Calculated properties

Ta$_{2}$ZrSi$_{3}$C$_{6}$ [P3m1, no. 156] by HSE06 → volume 12.5 Å³ per atom
PbGe$_{3}$O$_{8}$ [P2/m, no. 10] by r²SCAN → mean distance from the Pb site to its 6 nearest neighbours 2.127 Å
LaLuCo2Si2 [Imma] by r²SCAN → lattice constant a 5.437 Å, lattice constant b 5.451 Å, density 7.295 g/cm³, mean distance to the nearest neighbour 2.497 Å, shortest distance from La to its first shell of neighbours 3.002 Å, longest distance from La to its first shell of neighbours 3.956 Å
ordered InAs$_{0.25}$P$_{0.75}$ [Pm$\bar{3}$m, no. 221], +1% uniaxial strain parallel to [110] by LDA (VWN) → density of states within about 0.2 eV of the Fermi level 0.589 states/eV per atom
Pt$_{2}$CuAl$_{2}$ [P3m1, no. 156] by LDA → energy of formation -0.66 eV per atom
LuYTl$_{2}$Te$_{3}$S [Pm, no. 6] by PBEsol (remark: doubtful) → static permittivity 23.4
perovskite caesium calcium chloride by PET-OMAD-S (machine-learned potential) → energy of formation -2.34 eV per atom
Zn$_{4}$Cd$_{2}$Te$_{5}$Se [Cm, no. 8] by PBEsol → longitudinal speed of sound in a polycrystal 3.601 km/s, transverse speed of sound in a polycrystal 1.860 km/s, elastic Debye temperature 202.0 K
TaAu$_{5}$ [C2/m, no. 12], +1.5% (001) biaxial strain by r²SCAN → lowest optical phonon at the zone centre (negative if imaginary) 36.81 cm⁻¹
carbon bisulfide [R$\bar{3}$c, no. 167], at 8 gigapascals by LDA (remark: without LO-TO splitting) → top optical phonon 1578 cm⁻¹ [observed: CS2 (Cmce) at ambient pressure: highest zone-centre phonon = 1530 cm⁻¹ (ATR infrared)]
BrF3 [Cmc21] by HSE06+BSE → binding energy of the lowest direct exciton 2.450 eV, energy of the lowest bright exciton 3.142 eV
SrCaZnS$_{3}$ [C2/c, no. 15] by TASK → theoretical band gap 3.70 eV
SrPbSe$_{2}$ [R$\bar{3}$m, no. 166], constrained to the BaPbSe$_{2}$ lattice by PBEsol → theoretical smallest direct gap 1.375 eV
wurtzite boron monophosphide, -3.6% axial strain along [0001] at fixed cross-section by r²SCAN → static permittivity 8.8 [observed: unstrained BP (phase not stated): static permittivity = 11 (zero frequency)]
Al3Zr [P4/mmm], on the lattice of Mg3Zr by r²SCAN → mean distance to the nearest neighbour 3.118 Å, mean distance from the Al site to its 12 nearest neighbours 3.155 Å
Ti3Cu2 [I4/mmm], on the lattice of Zr3Cu2 by r²SCAN → density of states within about 0.2 eV of the Fermi level 1.224 states/eV per atom
PtZr3SSe7 [P3m1] by rVV10 → volume 24.7 Å³ per atom
YCd2SbO6 [R3] by PBEsol → lowest optical phonon at the zone centre (negative if imaginary) 86.58 cm⁻¹, mean electronic relative permittivity 4.667, long-wavelength refractive index (mean over directions) 2.160, birefringence (extraordinary less ordinary index) -0.057
ordered EuS$_{0.25}$Te$_{0.75}$ [C2/m, no. 12] by HSE06 (remark: doubtful) → theoretical band gap 0.96 eV
AuAg$_{4}$In [P2/m, no. 10] by N12 → volume 17.9 Å³ per atom
TaRu$_{4}$Al$_{3}$ [Pmmm, no. 47] by r²SCAN → electron-phonon coupling constant λ 0.279, electrons' mean free path at 300 K 10.25 nm
TiAlN2 [I41/amd] by r²SCAN → density 4.761 g/cm³, mean distance to the nearest neighbour 2.005 Å, lattice constant a 4.154 Å, lattice constant c 8.318 Å, mean distance from the Ti site to its 6 nearest neighbours 2.113 Å
V$_{3}$C$_{2}$N [Immm, no. 71] by PBEsol+DMFT → largest lasting moment of a d shell in the paramagnet 0.213 μB, largest instantaneous moment of a d shell 1.742 μB, mass enhancement of the quasiparticles 1.280
CaIr$_{2}$SiGe [I4mm, no. 107] by r²SCAN → lattice constant a 4.120 Å, lattice constant c 10.17 Å, density 10.10 g/cm³, mean distance to the nearest neighbour 2.546 Å